First-principles data

RbBe₂BO₃F₂ (space group R32), [0001] axis strained uniaxially by -2%
functional: PET-OMAD-S (machine-learned potential)
volume: 12.4 Å³ per atom
experimental value: unstrained RbBe2BO3F2 (R32): volume 12.53 Å³/atom (293 K, diffraction)

ZrTiSi2 (space group Pmmm)
functional: RPBE
density of states within about 0.2 eV of the Fermi level: 0.538 states/eV per atom
mean Fermi velocity: 4.117 10⁵ m/s

LaInSb (space group I41md), at 0.5 GPa
functional: PBE
volume: 31.2 Å³ per atom

cadmium tin oxide (Cd₅SnO₆), free-standing 2D crystal
functional: PBE
electron effective mass: 0.65 electron masses

cadmium lead telluride (CdPb₃Te₄) (space group Pm-3m)
functional: r²SCAN
remark: doubtful: the k-mesh, or the interpolation on it, may be too coarse
density of states within about 0.2 eV of the Fermi level: 0.056 states/eV per atom

palladium nickel silicide (PdNiSi₄) (space group R-3m)
functional: PBE
volume: 14.9 Å³ per atom

MgZnHF₃ (space group Cmcm)
functional: PBEsol
volume: 10.8 Å³ per atom

silver indium telluride (AgInTe₂) (space group P4/mmm)
functional: PBEsol
density of states within about 0.2 eV of the Fermi level: 0.429 states/eV per atom
mean Fermi velocity: 8.175 10⁵ m/s
shear modulus (Hill average): 25.86 GPa
Young's modulus (Hill average): 68.02 GPa
energy relative to the I-42d structure: 72.60 meV/atom
Poisson's ratio (Hill average): 0.315

magnesium zinc oxide (MgZnO₂) (space group Pmc2₁)
functional: PET-OMat-S+D3(BJ) (machine-learned potential)
lowest optical phonon at the zone centre (negative if imaginary): 97.63 cm⁻¹

Sr2CrReO6 (space group Fm-3m), +3% biaxial strain in the (111) plane
functional: PBE
remark: doubtful
density of states within about 0.2 eV of the Fermi level: 0.267 states/eV per atom
spin polarisation near the Fermi level: -99.99 %
largest spin moment on one atom: 2.388 μB
energy relative to the unstrained cell: 19.12 meV/atom
mean in-plane stress, positive in tension: 8.389 GPa

hexagonal Li3Sb (space group P63/mmc)
functional: PBEsol
elastic constant C33: 75.13 GPa
elastic constant C44: 16.14 GPa
Poisson's ratio (Hill average): 0.158
longitudinal speed of sound in a polycrystal: 4.458 km/s
transverse speed of sound in a polycrystal: 2.843 km/s
elastic Debye temperature: 345.6 K

lithium barium tantalum oxide (Li₂BaTa₂O₇) (space group I4/mmm), [110] axis strained uniaxially by -0.75%
functional: PET-OMat-S (machine-learned potential)
energy relative to the unstrained cell: 0.510 meV/atom
uniaxial stress, positive in tension: -1.761 GPa

2H-SiGe
functional: PBEsol
computed band gap: 0.31 eV
experimental value: Si0.5Ge0.5 (alloy, amorphous): optical gap 1.45 eV (film, hydrogenated a-Si,Ge:H, about 50 at.% Ge, glow discharge, Tauc plot)

InGaPSb (space group R3m), +1.5% (0001) biaxial strain
functional: MACE-MPA-0 (machine-learned potential)
energy relative to the unstrained cell: 4.449 meV/atom
mean in-plane stress, positive in tension: 1.660 GPa

tantalum tungsten sulfide (Ta₄WS₈) (space group P-3m1)
functional: LDA
remark: doubtful: it includes the strain energy of another functional's geometry
formation energy: -1.10 eV per atom

NaBiSSe (space group I4₁md)
functional: HSE06@PBE
remark: doubtful: the k-points may have missed a band edge, or a crossing of bands
computed band gap: 1.11 eV

cobalt platinum palladium silicide (CoPtPd₂Si₄) (space group Pm), [010] axis strained uniaxially by +1%
functional: PBEsol
longest distance from Si to its first shell of neighbours: 2.651 Å
mean transverse strain: -0.402 %

sarcopside-type Ni₃P₂O₈, pressure: 6 GPa
functional: PBEsol
volume: 9.9 Å³ per atom
experimental value: Ni3P2O8 (P21/c) at ambient pressure: volume 10.65 Å³/atom (diffraction)

intermetallic YNbMo₂ (space group P2/m)
functional: PBEsol
volume: 18.4 Å³ per atom

Li2NbVF6 (space group R3)
functional: PBEsol
remark: doubtful
hole mass (harmonic mean over directions): 2.761 m_e

lithium manganese gallium oxide (Li₃Mn₂GaO₆) (space group C2/m)
functional: PBE+U
lattice constant a: 14.06 Å
lattice constant b: 2.867 Å
lattice constant c: 5.803 Å
β of the conventional cell: 101.8 °

yttrium scandium aluminum oxide (Y₂ScAlO₆) (space group I4/m)
functional: MACE-MPA-0 (machine-learned potential)
volume: 11.5 Å³ per atom

WMo2S6 (space group Cm), +1.5% uniaxial strain along [010]
functional: PBE+D3(BJ)
computed band gap: 0.80 eV

fcc Ni
functional: r²SCAN
elastic constant C12: 173.0 GPa
elastic constant C44: 143.6 GPa
largest spin moment on one atom: 0.721 μB
Poisson's ratio (Hill average): 0.291
longitudinal speed of sound in a polycrystal: 6.220 km/s
transverse speed of sound in a polycrystal: 3.377 km/s
experimental value: C12 147 GPa (fcc, single crystal), C44 124.7 GPa (single crystal, 293 K, adiabatic), ordered moment 0.6 μB (fcc, for Ni, 0 K, neutron diffraction), Poisson's ratio 0.31 (fcc, 298 K), longitudinal speed of sound 5.63 km/s (polycrystal, 293 K), transverse speed of sound 2.99 km/s (polycrystal, unmagnetized)